Calculated properties

NaV2O4 (space group Pnma) | r2SCAN meta-GGA | volume per atom 10.0 Å3/atom [experiment: NaV2O4 (C2/c): volume = 11.58 Å³/atom (293 K, diffraction)]
Ba2Rh5Sn4 (space group Fmmm) | r2SCAN meta-GGA | volume per atom 23.0 Å3/atom
K2ZnSiO4 (space group Pca21) | r2SCAN meta-GGA | volume per atom 14.3 Å3/atom
Ca8Ge7AsO24 (space group P-1) | r²SCANh | volume per atom 10.4 Å3/atom
MnCo4 (space group I4/m) | r2SCAN meta-GGA | volume per atom 11.4 Å3/atom
Cu2SnSe2S (space group Cc) | r²SCAN+rVV10 | volume per atom 21.8 Å3/atom
Fe13Si2 (space group P-1) | r2SCAN meta-GGA | volume per atom 11.5 Å3/atom
MgAl2Se4 (space group R-3m) | r²SCAN+rVV10 | volume per atom 24.0 Å3/atom
CoAlSi (space group F-43m) | r2SCAN meta-GGA | volume per atom 13.5 Å3/atom
K3MnO4 (space group I-42m) | r2SCAN meta-GGA | volume per atom 18.2 Å3/atom
Sc2AgZn16 (space group R3m) | r2SCAN meta-GGA | volume per atom 15.1 Å3/atom
Sr3Ta4O12F2 (space group R-3m) | r2SCAN meta-GGA | volume per atom 14.0 Å3/atom
ZrTi2Ge (space group P42/n), nonmagnetic calculation | r2SCAN meta-GGA | volume per atom 18.3 Å3/atom
Li16Ta15SbO48 (space group Cm) | r²SCANh | volume per atom 10.1 Å3/atom
L11 PtCu (space group R-3m) | r2SCAN meta-GGA | volume per atom 13.6 Å3/atom
CuPN2 (space group I-42d) | r²SCAN+rVV10 | volume per atom 9.5 Å3/atom
Pt2ZnIn2 (space group P-3m1) | r2SCAN meta-GGA | volume per atom 18.6 Å3/atom
La2Pt7Al12 (space group P-6) | r2SCAN meta-GGA | volume per atom 17.2 Å3/atom
Ta3Te4S2 (space group C2/m) | r²SCAN+D4 | volume per atom 25.4 Å3/atom
IrIn3 (space group Pnma) | r2SCAN meta-GGA | volume per atom 20.9 Å3/atom
SrLaPt (space group Pnma) | r2SCAN meta-GGA | volume per atom 30.3 Å3/atom
CaLaAl3O7 (space group P21) | r2SCAN meta-GGA | volume per atom 13.1 Å3/atom
Sc7HfMo12O48 (space group P1) | r2SCAN meta-GGA | volume per atom 18.3 Å3/atom
Na2CuSb (space group Cmcm) | r²SCAN+rVV10 | volume per atom 23.9 Å3/atom
HgBe2Se3 (space group Cmc21), nonmagnetic calculation | r2SCAN meta-GGA | volume per atom 20.5 Å3/atom
MgHg3S4 (space group I-42m) | r2SCAN meta-GGA | volume per atom 25.1 Å3/atom
Ba2CoO4 (space group I4/mmm) | r2SCAN meta-GGA | volume per atom 15.0 Å3/atom [experiment: Ba2CoO4 (P21/c): volume = 16.64 Å³/atom (293 K, diffraction)]
Dy2Ir2Zn (space group Immm) | r2SCAN meta-GGA | volume per atom 19.7 Å3/atom
Ta14AuS2 (space group R-3) | r2SCAN meta-GGA | volume per atom 17.3 Å3/atom
RbHf2Se6 (space group Immm) | r2SCAN meta-GGA | volume per atom 25.7 Å3/atom
Pt3In2Sb (space group Cmcm) | r²SCAN+rVV10 | volume per atom 20.1 Å3/atom
SnGe3 (space group P-4m2) | DFT (PBEsol) | volume per atom 25.7 Å3/atom